Calculated properties

With HSE06@PBE, we obtain for NaAlO2 (R3m) (at 4.5 GPa) a calculated smallest direct gap of 5.247 eV.
With HSE06@PBE, we obtain for LiNbS3 (lithium niobium sulfide) (R-3, no. 148) (+1.5% uniaxial deformation along [1-100]) a calculated smallest direct gap of 2.150 eV.
With GGA-PBE, we obtain for ordered W0.5Mo0.5Al5 (P312, no. 149) (-1% uniaxial deformation along [11-20]) a density of states within about 0.4 eV of the Fermi level of 0.186 states/eV per atom, an energy relative to the unstrained cell of 1.127 meV/atom and a uniaxial stress, positive in tension of -2.292 GPa.
Calculations on YScN2 (yttrium scandium nitride) (P4/mmm, no. 123) (-1% uniaxial deformation along [110]) with GGA-PBEsol yield an energy relative to the unstrained cell of 1.465 meV/atom and a uniaxial stress, positive in tension of -3.578 GPa.
With GGA-PBEsol, we obtain for ordered Rb0.5Li0.5TaO3 (Fm-3m, no. 225) (at 10 gigapascals) (remark: doubtful) a hole mass (harmonic mean over directions) of 1.466 m_e.
Calculations on A15 Nb3Sn with GGA-PBEsol yield a volume of 18.1 Å³ per atom. In the lab, Nb3Sn (Pm-3n) shows a volume of 18.33 Å³/atom (diffraction).
Calculations on GeO8Si2Ti (P-1, no. 2) with MACE-MPA-0 (machine-learned potential) yield a formation energy of -2.60 eV per atom.
Calculations on Fe3GaBi (R-3m) (+1.6% biaxial strain in the (0001) plane) with GGA-PBE yield a calculated band gap of 0.00 eV.
Calculations on intermetallic SrAg2ZrSn2 (R3m, no. 160) ((0001)-plane biaxial strain: +1.6%) with GGA-PBEsol yield a strain normal to the (0001) plane of -1.730 %.
Calculations on GaP (gallium phosphide) with rSCAN yield a formation energy of -0.52 eV per atom. Experimentally, it has a formation enthalpy of -102 kJ/mol, or -0.529 eV/atom (cubic).
Calculations on ordered In0.5Al0.5Sb (P3m1, no. 156) (+1.5% uniaxial deformation along [11-20]) with GGA-PBEsol yield a volume of 32.1 Å³ per atom.
Calculations on InTe (P-6m2) with PBE+D3(BJ) yield a bulk modulus of 23 GPa. Measurements on InTe (I4/mcm) find a bulk modulus of 28.7 GPa (high-pressure diffraction).